First-principles data

Formula  Space group  Case  observed  Method  Cell volume per atom [A^3/atom]
Au2Mn intermetallic  No. 139  -  -  LDA  15.5
Co2FeB2 (cobalt iron boride)  No. 127  -  -  SevenNet-0 (machine-learned potential)  8.6
Ti3Sn intermetallic  No. 221  -  -  r²SCAN+SOC  17.9
γ-MnS  -  moments aligned in the same direction  MnS (F-43m): volume = 21.95 Å³/atom (diffraction)  PBEsol  21.3
SrZrSe3 (strontium zirconium selenide)  No. 62  uniaxial [001] strain of -0.5%  -  PBEsol  24.9
SnO (tin oxide)  No. 31  -  SnO (P4/nmm): volume = 17.48 Å³/atom (diffraction)  MACE-MPA-0+D3(BJ) (machine-learned potential)  18.9
Co5SnAs2 (cobalt tin arsenide)  No. 71  -  -  PBEsol  12.8
Hf5Cd4Al intermetallic  No. 123  -  -  PBEsol+SOC  19.7